* Al4GeO8 (C2/m): r2SCAN net spin moment 0.00 μ_B/atom
* Ga2TeS2 (I4_1md), gap: HSE06: the Bethe-Salpeter equation (on r²SCAN's bands, from HSE06's gap) first optically allowed excitonic transition energy (using the HSE06 bandgap) 2.93 eV
* TiSn3O8 (Immm): HSE06 V/N 11.6 A^3/atom
* MgZn3Se4 (I-42m), (110) surface: r²SCAN+rVV10 surface energy γ 0.57 J/m^2
* KGdCuO3 (Immm): r²SCAN+U (remark: with a line 89% as strong at 286 cm⁻¹) wavenumber of the strongest IR band 369 cm⁻¹
* LaHg2 (P6/mmm): vdW-DF-cx V/N 25.2 A^3/atom; vs experimental value: volume 25.83 Å³/atom (diffraction)
* ZnAl2GeN4 (Pmn2_1), temperature: 300: r2SCAN largest eigenvalue of κ_lat (r2SCAN, phonon BTE, T = 300 K) 75.86 W/m-K, isotopically pure average lattice thermal conductivity at 300 K (r2SCAN, BTE) 76.40 W/m-K, four-phonon contribution to the total scattering rate of heat-carrying phonons at 300 K (BTE, r2SCAN) 2.6 %, mean free path above which phonons carry half of the heat at 300 K (Boltzmann transport, r²SCAN) 587.9 nm, BTE-calculated LTC along the a axis at 300 K using r2SCAN 75.86 W/m-K, r2SCAN lattice thermal conductivity κ_L in the b direction at 300 K from the phonon Boltzmann equation 63.34 W/m-K
* BaSm2O4 (Pnma): r2SCAN largest eigenvalue of κ_lat (r2SCAN, phonon BTE, T = 300 K) 6.24 W/m-K
* BiCu3Ni4O12 (Im-3): r2SCAN bulk modulus 220 GPa
* Sr3P14 (P2_1/c): DD-r²SCANH with spin-orbit coupling calculated band gap 2.79 eV
* Nb2Fe3Co (P6_3/mmc): r²SCAN, from the optical spectrum ħω_p (Drude) 2.80 eV
* V2SiO4 (Fd-3m): r²SCAN+U bulk modulus 204 GPa
* SrBi3O6 (R-3): r2SCAN net spin moment 0.10 μ_B/atom
* HgZnS2 (R3m): AMSET without the carriers' screening of phonons (r²SCAN's bands fitted to HSE06's, with spin-orbit coupling) fraction of hole scattering due to polar phonons in the pure crystal at 600 K 93 %, ratio of the maximum p-type power factor along the best axis to the worst-axis power factor at the same carrier concentration (AMSET, 600 K) 4.0, maximum p-type power factor along the best axis at 600 K from AMSET 11.5 μW/(cm K²), p-type conductivity at p = 10¹⁹ cm⁻³ and 600 K (AMSET) 11 S/cm, μ_p from AMSET at 600 K and 10¹⁹ holes/cm³ 7 cm²/(V s)
* HgIn2O4 (Fd-3m): HSE06 V/N 14.2 A^3/atom
* ordered In0.75Al0.25P (I-42m), temperature: 300: derived from AMSET without the carriers' screening of phonons (r²SCAN's bands fitted to HSE06's, with spin-orbit coupling), and from the phonons' Boltzmann equation (r²SCAN+rVV10) maximum p-type thermoelectric figure of merit at 900 K (κ_L scaled from 300 K) 0.375